At the r²SCANh level, GeO8Zr3 (#121) shows a calculated minimum direct energy gap of 5.72 eV, a calculated energy gap including spin-orbit interaction of 5.51 eV, a crystallographic density D_x of 6.02 g/cm^3 and an energy above the convex hull of competing phases of 3 meV atom⁻¹.
According to r²SCAN+rVV10, In2KrSe2 (#166) (ISPIN = 1) has a calculated minimum direct energy gap of 1.74 eV.
According to r2SCAN, SrNdAlO4 (I4mm) (remark: 4f levels left out) has a calculated minimum direct energy gap of 4.02 eV.
According to r²SCANh, Ag2HgSnTeSe3 (P1) has a calculated minimum direct energy gap of 0.57 eV, a crystallographic density D_x of 6.34 g/cm^3 and an energy above the convex hull of competing phases of 3 meV atom⁻¹.
At the HSE06 level, Mg3MoO6 (R-3) shows a calculated minimum direct energy gap of 3.96 eV.
According to r²SCANh, Ca3In2O6 (#26) has a calculated minimum direct energy gap of 3.72 eV, a calculated energy gap including spin-orbit interaction of 3.72 eV, a crystallographic density D_x of 5.11 g/cm^3 and an energy above the convex hull of competing phases of 32 meV atom⁻¹.
As measured, GeLi2S4Sr (I-42m) has a band gap of 3.75 eV (powder, optical absorption edge). At the HSE06 level, GeLi2S4Sr (#121) shows a calculated minimum direct energy gap of 3.24 eV and a calculated energy gap including spin-orbit interaction of 3.24 eV.
According to HSE06, Sb2Se5Sn2 (#164) has a calculated minimum direct energy gap of 0.21 eV.
According to r²SCANh, Ba4O5Sr (#87) has a calculated minimum direct energy gap of 3.28 eV, a calculated energy gap including spin-orbit interaction of 3.24 eV, a crystallographic density D_x of 5.85 g/cm^3 and an energy above the convex hull of competing phases of 15 meV atom⁻¹.
At the r2SCAN level, N2TeTh2 (#139) shows a calculated minimum direct energy gap of 2.03 eV.
In experiments on CuGaO2 (Pna21), the band gap is 1.47 eV (powder, diffuse reflectance absorption edge). According to HSE06, alpha-copper gallium oxide has a calculated minimum direct energy gap of 3.88 eV.
According to HSE06, ILaTe (#62) has a calculated minimum direct energy gap of 2.75 eV.
According to r²SCAN+U+rVV10, Cu3Ge5K2O14 (#2) has a calculated minimum direct energy gap of 2.31 eV and a calculated energy gap including spin-orbit interaction of 2.31 eV.
Measurements on BaGe4O9 (hexagonal) find a density of 5.09 g/cm³. According to HSE06, BaGe4O9 (P321) has a calculated minimum direct energy gap of 5.22 eV, a crystallographic density D_x of 5.08 g/cm^3 and an energy above the convex hull of competing phases of -44 meV atom⁻¹.
At the HSE06 level, BrSb2Te (#166) shows a calculated minimum direct energy gap of 0.28 eV.
According to r²SCANh, CdMgSe2 (#115) has a calculated minimum direct energy gap of 2.59 eV, a calculated energy gap including spin-orbit interaction of 2.47 eV, a crystallographic density D_x of 4.46 g/cm^3 and an energy above the convex hull of competing phases of 5 meV atom⁻¹.
When Zn2SiO4 (willemite, R-3) is measured, the band gap is 5.4 eV and the density is 4 g/cm³. According to HSE06, zinc silicate (#62) has a calculated minimum direct energy gap of 4.64 eV, a crystallographic density D_x of 4.97 g/cm^3 and an energy above the convex hull of competing phases of 84 meV atom⁻¹.
In the lab, CdO (Fm-3m) shows a smallest direct gap of 2.22 eV (polycrystal, optical, degenerate n-type, annealed at 800 C, Burstein-shifted, photocurrent spectroscopy). In the lab, CdO (cubic, Fm-3m) shows a density of 8150 kg/m³ (298 K). At the HSE06 level, cadmium(II) oxide (#194) shows a calculated minimum direct energy gap of 1.37 eV and a crystallographic density D_x of 6.95 g/cm^3.
According to HSE06, F3O3V2 (#1) has a calculated minimum direct energy gap of 2.16 eV.
At the HSE06 level, HBr phase III (Cmc21) shows a calculated minimum direct energy gap of 5.91 eV and a calculated energy gap including spin-orbit interaction of 5.81 eV.
At the HSE06 level, As2BaNb2O11 (#167) shows a calculated minimum direct energy gap of 4.09 eV, a crystallographic density D_x of 4.50 g/cm^3 and an energy above the convex hull of competing phases of 2 meV atom⁻¹.
According to HSE06, MgN2Zr (#141) has a calculated minimum direct energy gap of 1.59 eV.
When BaSi2O5 (Pnma) is measured, the density is 3.73 g/cm³. According to r²SCAN0, monoclinic barium disilicate has a calculated minimum direct energy gap of 7.67 eV, a crystallographic density D_x of 3.76 g/cm^3 and an energy above the convex hull of competing phases of -3 meV atom⁻¹.
At the r²SCANh level, GeO4Ti (#65) shows a calculated minimum direct energy gap of 2.64 eV, a calculated energy gap including spin-orbit interaction of 2.64 eV, a crystallographic density D_x of 5.22 g/cm^3 and an energy above the convex hull of competing phases of 18 meV atom⁻¹.